| Crystal | Space group | System | experiment | Theory | Remark | Maximum zone-center phonon frequency (no LO-TO splitting) [cm-1] |
|---|---|---|---|---|---|---|
| tetragonal HfZrCN | P4/mmm, No. 123 | - | - | PET-OMAD-S (machine-learned potential) | without LO-TO splitting | 568 |
| cubic Cs2AgSbBr6 (cesium silver antimony bromide) | Fm-3m, No. 225 | with the lattice vectors of Cs2AgSbCl6 | - | GGA-PBEsol | without LO-TO splitting | 223 |
| rhombohedral GaS (gallium(II) sulfide) | R-3m, No. 166 | (0001) in-plane biaxial strain of +2.4%, no out-of-plane cell relaxation | GaS (3R rhombohedral R-3m): highest zone-centre phonon 362 cm⁻¹ (film, Raman) | PBE+D3(BJ) | without LO-TO splitting | 351 |
| Ge3Si | P-3m1 | +2% biaxial strain in the (11-20) plane | - | LDA | without LO-TO splitting | 389 |
| monoclinic Ge6C5 | C2/m, No. 12 | - | - | MACE-MPA-0 (machine-learned potential) | without LO-TO splitting | 567 |
| trigonal CaZnSeTe | P3m1, No. 156 | - | - | GGA-PBEsol | without LO-TO splitting | 236 |
| cesium silver indium chloride double perovskite | Fm-3m, No. 225 | - | highest zone-centre phonon 298 cm⁻¹ (powder, Raman spectroscopy) | PET-OMAD-S (machine-learned potential) | without LO-TO splitting | 272 |
| rhombohedral LiAlTe2 (lithium aluminum telluride) | R-3m, No. 166 | - | - | SevenNet-l3i5 (machine-learned potential) | without LO-TO splitting | 253 |
| hexagonal WS2 (tungsten disulfide) | P6_3/mmc, No. 194 | under uniaxial strain of +1% in the [11-20] direction | WS2 (P63/mmc): highest zone-centre phonon 438 cm⁻¹ (at 300 K, by infrared reflectance, on a pressed pellet) | LDA | without LO-TO splitting | 441 |
| tetragonal CdHg3Te4 | P-4m2, No. 115 | +3% [100]/[001] shear strain | - | GGA-PBEsol | without LO-TO splitting | 146 |
| hexagonal BN (boron nitride) | P-6m2, No. 187 | -1.6% biaxial strain parallel to (0001) | unstrained BN (hexagonal, AA' stacking, P63/mmc): highest zone-centre phonon 1366 cm⁻¹ (Raman spectroscopy) | GFN1-xTB (tight binding) | without LO-TO splitting | 1353 |
| cubic Sr2NdIn | Fm-3m, No. 225 | - | - | PET-OMat-S (machine-learned potential) | without LO-TO splitting | 103 |
| trigonal InAl2Sb3 | P3m1, No. 156 | under an applied pressure of 4.5 GPa | - | MACE-MPA-0+D3(BJ) (machine-learned potential) | without LO-TO splitting | 334 |
| hcp erbium | - | - | - | MACE-MPA-0 (machine-learned potential) | not the ground state; without LO-TO splitting | 68 |
| rhombohedral ZnGeN2 (zinc germanium nitride) | R3m, No. 160 | -1.6% biaxial strain parallel to (0001) | unstrained ZnGeN2 (Pna21): highest zone-centre phonon 785.9 cm⁻¹ (single crystal, polarized micro-Raman) | PET-MAD-S 1.6 (machine-learned potential) | without LO-TO splitting | 812 |
| InGaNAs | Pmm2 | - | - | PET-OMat-S (machine-learned potential) | without LO-TO splitting | 424 |
| orthorhombic Nb3Ru6Co2Ni | Pmm2, No. 25 | - | - | PET-OMat-S (machine-learned potential) | without LO-TO splitting | 221 |
| tetragonal InGaP2 | P-4m2, No. 115 | with the lattice vectors of InGaAs2 | unstrained InGaP2 (alloy, F-43m): highest zone-centre phonon 372 cm⁻¹ (infrared transmission) | PBE+D3(BJ) | without LO-TO splitting | 291 |
| rock-salt barium telluride | Fm-3m, No. 225 | under uniaxial strain of +1.2% in the [001] direction | - | GGA-PBE | without LO-TO splitting | 90 |
| rutile germanium dioxide | P4_2/mnm, No. 136 | under an applied pressure of 5 GPa | GeO2 (rutile, P42/mnm) at ambient pressure: highest zone-centre phonon 870 cm⁻¹ (B2g Raman) | rigid-ion Morse (force field) | without LO-TO splitting | 998 |
| cubic RuSi2 | Fm-3m, No. 225 | - | - | PET-OMat-S (machine-learned potential) | without LO-TO splitting | 290 |
| orthorhombic TaNbP2 | Imm2, No. 44 | - | - | GGA-PBEsol | without LO-TO splitting | 400 |
| hexagonal MnSe (manganese selenide) | P6_3/mmc, No. 194 | under uniaxial strain of +1% in the [0001] direction | - | GGA-PBEsol | without LO-TO splitting | 195 |
| Mg2GeSiO6 | R3 | - | - | SevenNet-0 (machine-learned potential) | without LO-TO splitting | 725 |
| orthorhombic WMo | Cmmm, No. 65 | -1.5% biaxial strain parallel to (010) | - | GGA-PBE | without LO-TO splitting | 254 |
| fluorite-type platinum dialuminide | Fm-3m, No. 225 | with the lattice vectors of PtGa2 | - | PET-OMAD-S (machine-learned potential) | without LO-TO splitting | 289 |
| rhombohedral H2TaNbO6 | R-3, No. 148 | - | - | MACE-MPA-0 (machine-learned potential) | without LO-TO splitting | 1250 |
| rhombohedral K5CuSb2 | R-3m, No. 166 | +1.2% biaxial strain parallel to (0001) | - | GGA-PBEsol | without LO-TO splitting | 245 |
| InP (indium phosphide) | - | - | highest zone-centre phonon 305 cm⁻¹ (zinc blende, single crystal, 300 K, Raman scattering) | SevenNet-l3i5+D3(BJ) (machine-learned potential) | without LO-TO splitting | 338 |
| Sr2Br3I | P-6m2 | +0.75% biaxial strain in the (10-10) plane | - | LDA | without LO-TO splitting | 180 |
| hexagonal cadmium telluride | - | -0.5% biaxial strain parallel to (0001) | unstrained CdTe (F-43m): highest zone-centre phonon 141 cm⁻¹ (Raman scattering) | Stillinger-Weber (force field) | without LO-TO splitting | 205 |
| TiSiC2 | P3m1 | +2% biaxial strain in the (0001) plane, other dimensions held | - | GGA-PBEsol | without LO-TO splitting | 772 |